At the hybrid DFT (HSE06) level, chalcopyrite CuGaS₂ shows a computed Eg of 2.15 eV. In the lab, it shows a band gap of 2.43 eV (chalcopyrite, 300 K). At the hybrid DFT (HSE06) level, L12 GeNi₃ (-4.5% biaxial strain in the (111) plane) shows a computed Eg of 0.00 eV. According to DFT (PBEsol), Br₂ClF₄IRb₄ in Amm2 has a computed Eg of 2.17 eV. At the hybrid DFT (HSE06) level, intermetallic TaWPt₆ in P-6m2 shows a computed Eg of 0.00 eV. At the vdW-DF-cx level, sodium mercury fluoride (Na₃HgF₆) in R3 (remark: doubtful: a missing or small moment may come from starting with too little spin, or none) shows a computed Eg of 0.00 eV. According to hybrid DFT (HSE06), PbSi3Ge8 in P1 has a computed Eg of 0.66 eV. At the DFT (r2SCAN) level, AsCs₂Mg₂P in P4mm shows a computed Eg of 1.61 eV. At the MS1 level, Ag₂GeSiSr in Fmm2 shows a computed Eg of 0.00 eV. At the hybrid DFT (HSE06) level, BaNi2As2 in I4/mmm (on the lattice of BaRu2As2) shows a computed Eg of 0.00 eV. Measurements on unstrained BaNi2As2 (I4/mmm) find a band gap of 0 eV (metallic, no gap). According to DFT (r2SCAN), intermetallic Rh₄NiIrAl₆ in I4/mmm has a computed Eg of 0.00 eV. At the hybrid DFT (HSE06) level, Au₂GeSnSr in Imm2 shows a computed Eg of 0.00 eV. At the hybrid DFT (HSE06) level, zinc titanium oxide (Zn₆TiO₈) in Fm-3m shows a computed Eg of 3.13 eV. According to DFT (r2SCAN), cesium rubidium copper phosphide (Cs₃RbCu₂P₂) in Pm (-3.6% biaxial strain in the (100) plane) has a computed Eg of 1.06 eV. At the RS-DDH level, Zn3Al2S5Se in R3 (-0.5% biaxial strain in the (0001) plane) shows a computed Eg of 3.79 eV. At the hybrid DFT (HSE06) level, lanthanum molybdenum nitride (LaMoN₃) in Pmc2₁ (-1.6% uniaxial strain along [010]) shows a computed Eg of 1.38 eV. At the hybrid DFT (HSE06) level, strontium aluminum sulfide (Sr₃Al₂S₆) in I4/mmm shows a computed Eg of 0.66 eV.